PbIn₂Te₄ (P3̄m1)
functional: r2SCAN+rVV10
volume: 37 Å³/atom

CsAgMnO₃ (Pmma)
functional: r2SCAN+U
volume: 22 Å³/atom

KAgSe (P4/nmm)
functional: GGA-PBEsol
volume: 25 Å³/atom
measured: volume 25.84 Å³/atom (diffraction)

AgReO4 (I41/a)
functional: r2SCANh
volume: 14 Å³/atom
measured: volume 14.18 Å³/atom (297 K, diffraction)

Li2PbGeS4 (I-42m)
functional: HSE
volume: 21 Å³/atom

BaCrS₂ (P4/nmm)
functional: r2SCAN+rVV10
volume: 24 Å³/atom

CrNbF₆ (I4/mmm)
functional: r2SCAN+U
volume: 17 Å³/atom
measured: volume 16.22 Å³/atom (293 K, diffraction)

Na3Mn5Si8O24 (C2/m)
functional: r2SCAN+U+rVV10
volume: 11 Å³/atom

In2MoO4 (C2/c)
functional: GGA-PBE
volume: 27 Å³/atom

C14 Ta₂Ni₃Si, no spin
functional: r²SCAN
volume: 13 Å³/atom

ScBO₃ (R3̄c)
functional: GGA-PBE
volume: 8 Å³/atom

CrFeAlB₂ (Cmcm)
functional: r²SCAN
volume: 9 Å³/atom

layered perovskite Sr2MoO4 (I4/mmm)
functional: r²SCAN
volume: 14 Å³/atom

RbVCl₃ (P6₃/mmc)
functional: PBE+U
volume: 28 Å³/atom
measured: volume 25.77 Å³/atom (diffraction)

RbTlF₂ (R3̄m)
functional: r²SCAN
volume: 22 Å³/atom

YNbF8 (P42/mmc)
functional: GGA-PBE
volume: 21 Å³/atom

Li₂MgS₂ (P3m1)
functional: r²SCAN
volume: 18 Å³/atom

Gd₂CI (R3̄m)
functional: r²SCAN
volume: 24 Å³/atom

Ag₂TcBr₆ (Fm3̄m)
functional: r²SCAN
volume: 28 Å³/atom

MoNi₅Be₂ (I4/mmm)
functional: r²SCAN
volume: 10 Å³/atom

RbI (P6₃/mmc)
functional: r²SCAN
volume: 63 Å³/atom
measured: RbI (Fm-3m): volume 49.47 Å³/atom (diffraction)

LaMg₄Si₃ (P4/mmm)
functional: r²SCAN
volume: 21 Å³/atom

C₂NCl₃ (R3m)
functional: r2SCAN+D4
volume: 22 Å³/atom

Mn₄AsBr₅ (C2)
functional: r2SCAN+U+rVV10
volume: 29 Å³/atom

KCdScTe₃ (Cmcm)
functional: r²SCAN
volume: 33 Å³/atom

NdTeI (Pmmn)
functional: GGA-PBE
volume: 47 Å³/atom

Gd₂ONF (P3m1)
functional: r²SCAN
volume: 15 Å³/atom

Co₂F₆·3H₂O (Cm)
functional: r2SCAN+rVV10
volume: 9 Å³/atom

La₃YFe₄O₁₂ (Pm)
functional: r2SCAN+U
volume: 12 Å³/atom

BiGaO₃ (Cm)
functional: vdW-DF3-opt2
volume: 13 Å³/atom

tarbuttite (Zn₂(PO₄)(OH))
functional: GGA-PBE
volume: 11 Å³/atom
measured: volume 10.82 Å³/atom (diffraction)

Pb₃Ni₂O₄(PO₄)₂ (C2/m)
functional: r2SCAN+U
volume: 13 Å³/atom